Simulation summary

compound & space group & experiment & functional & V/N [Å³/atom] \\
\hline
MgCdGe$_{2}$P$_{4}$ & No. 82 & - & r2SCAN meta-GGA & 22.2 \\
SrMgOTe & No. 186 & - & r2SCAN meta-GGA & 24.9 \\
Sc2ZrRu3 & P4/mmm & - & r2SCAN meta-GGA & 16.7 \\
Hg3CdGa2S2Cl6 & P-1 & - & HSEsol & 26.3 \\
SrCu2Al & P63/mmc & - & r2SCAN meta-GGA & 21.1 \\
MgAuInS$_{3}$ & No. 160 & - & HSEsol & 23.1 \\
Ho$_{3}$MnNi$_{4}$Sb$_{4}$ & No. 215 & - & r2SCAN meta-GGA & 20.1 \\
K2PtH4 & P4/mmm & - & PBE0 & 18.2 \\
CuZnAlWN4 & I-4 & - & HSE06 hybrid DFT & 11.7 \\
FeIr2 & Immm & - & r2SCAN meta-GGA & 13.6 \\
Pr2IBrCl4 & Pm & - & r2SCAN+rVV10 & 28.2 \\
NiBe$_{3}$Al$_{2}$ & No. 194 & - & r2SCAN meta-GGA & 10.4 \\
ZnIn$_{2}$GeN$_{4}$ & No. 31 & - & r2SCAN+rVV10 & 13.3 \\
Cu$_{2}$ZnAl & No. 164 & - & DFT (PBEsol) & 13.4 \\
PtSiP$_{4}$ & No. 14 & - & r2SCAN meta-GGA & 15.7 \\
LiYMgWN$_{4}$ & No. 7 & - & r2SCAN meta-GGA & 13.8 \\
BiNiO$_{4}$ & No. 109 & - & r2SCAN+U & 11.7 \\
BaIn$_{4}$Se$_{7}$ & No. 7 & - & HSEsol & 30.1 \\
ZrOsTe & F-43m & - & r2SCAN meta-GGA & 21.1 \\
ScGa$_{2}$ & No. 74 & volume = 18.06 Å³/atom (diffraction) & r2SCAN meta-GGA & 17.7 \\
Li6Cu2ZnGe3 & Imm2 & - & r2SCAN+rVV10 & 13.1 \\
ordered Ga$_{0.25}$Al$_{0.75}$As & No. 156 & - & r2SCAN+rVV10 & 22.7 \\
In2SbTe & P4/mmm & - & r2SCAN+rVV10 & 28.5 \\
VMoO$_{5}$ & No. 85 & volume = 13.30 Å³/atom (diffraction) & r2SCAN meta-GGA & 13.2 \\